compound; symmetry; system; method; remark; result; observed
V2MoMn intermetallic; Fm-3m; (1 1 0) surface, 8.3-Å-thick slab; optB86b-vdW; -; DOS near E_F (about ±0.2 eV) 0.971 states/eV per atom; -
eta-Ti3N2(11-20) surface; -; 4.5-Å-thick slab; DFT (LDA); -; DOS near E_F (about ±0.2 eV) 0.649 states/eV per atom; -
Ca3Mg2Ga4 intermetallic; C2/m; (1 1 0) surface, 12.4-Å-thick slab; hybrid DFT (HSE06); -; DOS near E_F (about ±0.2 eV) 0.538 states/eV per atom; -
Zr2PtSi2; P4/mbm; (100) surface, 9.5 Å film; DFT-PBEsol; -; DOS near E_F (about ±0.2 eV) 0.552 states/eV per atom; -
Ti3Nb2C4; C2/m; (001) surface, 19.6 Å film; DFT (r2SCAN); -; DOS near E_F (about ±0.2 eV) 0.449 states/eV per atom; -
Ni2AuIn2 intermetallic; P4/mbm; (1 0 0) surface, 3.4-Å-thick slab; vdW-DF3-opt2; -; DOS near E_F (about ±0.2 eV) 0.816 states/eV per atom; -
AuNi3Sn3; Cm; (010) surface, 4.0 Å film; DFT (r2SCAN); -; DOS near E_F (about ±0.2 eV) 0.915 states/eV per atom; -
Pt2Cu3 intermetallic; P4_2/m; -; DFT (r2SCAN); -; DOS near E_F (about ±0.2 eV) 0.523 states/eV per atom; -
MgRuGa intermetallic; Amm2; (1 0 0) surface, 14.7-Å-thick slab; HISS; -; DOS near E_F (about ±0.2 eV) 0.270 states/eV per atom; -
CoPt5; P-62m; (10-10) surface, 16.4 Å film; hybrid DFT (HSE06); -; "DOS near E_F (about ±0.2 eV) 0.481 states/eV per atom; degree of spin polarisation around E_F -50.02 %; maximum site-projected spin moment 2.572 μ_B"; -
Pt3PdNi4 intermetallic; P4mm; -; DFT-PBEsol; -; "DOS near E_F (about ±0.2 eV) 1.498 states/eV per atom; degree of spin polarisation around E_F -53.13 %; maximum site-projected spin moment 0.816 μ_B"; -
Al2BAs3; -; (010) film, about 11 Å thick (on the ordered crystal's own axes), with Sb for the outermost As; DFT-PBEsol; -; DOS near E_F (about ±0.2 eV) 0.186 states/eV per atom; -
NiAs-type NbS(11-20) surface; -; 4.9-Å-thick slab; SG4; doubtful; DOS near E_F (about ±0.2 eV) 0.880 states/eV per atom; -
thorium palladium germanide (ThPd2Ge2); I4/mmm; (1 0 0) surface, 6.4-Å-thick slab; MS-PBEl; -; DOS near E_F (about ±0.2 eV) 0.619 states/eV per atom; -
Sc2Zr3Zn2 intermetallic; R3m; (11-20) surface, 4.8-Å-thick slab; HSE03; doubtful: the average over energy may be far from the value at the Fermi level itself, and can even change the other way; DOS near E_F (about ±0.2 eV) 1.058 states/eV per atom; -
iron boride (FeB); Cmcm; -; hybrid DFT (HSE06); -; "DOS near E_F (about ±0.2 eV) 0.264 states/eV per atom; degree of spin polarisation around E_F -35.80 %; maximum site-projected spin moment 2.379 μ_B"; FeB (Pnma): ordered moment = 1.1 μB (for Fe, 4 K, magnetisation)
yttrium platinum aluminum silicide (Y3PtAl3Si2); P-62m; (10-10) surface, 5.9-Å-thick slab; HSE12; -; DOS near E_F (about ±0.2 eV) 0.235 states/eV per atom; -
Y5NiSe4; I4/m; (110) surface, 12.6 Å film; r2SCAN+rVV10; -; DOS near E_F (about ±0.2 eV) 0.731 states/eV per atom; -
La2PtGa intermetallic; P2_1/m; -; DFT (LDA); -; DOS near E_F (about ±0.2 eV) 0.957 states/eV per atom; -
Sr8Ca; I4/mmm; (100) surface, 12.4 Å film; DFT-PBEsol; doubtful; DOS near E_F (about ±0.2 eV) 1.492 states/eV per atom; -
barium silicide (BaSi2); -; (010)-oriented film, approximately 8 Å thick, with Sr on the outermost Ba sites; DFT-PBEsol; -; DOS near E_F (about ±0.2 eV) 0.533 states/eV per atom; -
LaIrO4; P21/c; (001) surface, 11.1 Å film; DFT-PBEsol; -; DOS near E_F (about ±0.2 eV) 0.543 states/eV per atom; -
niobium silicide (NbSi); P2_13; (0 0 1) surface, 10.0-Å-thick slab; optB88-vdW; -; DOS near E_F (about ±0.2 eV) 0.603 states/eV per atom; -
lanthanum palladium gallium silicide (LaPdGa2Si); Imm2; -; r2SCAN+SOC; -; DOS near E_F (about ±0.2 eV) 0.243 states/eV per atom; -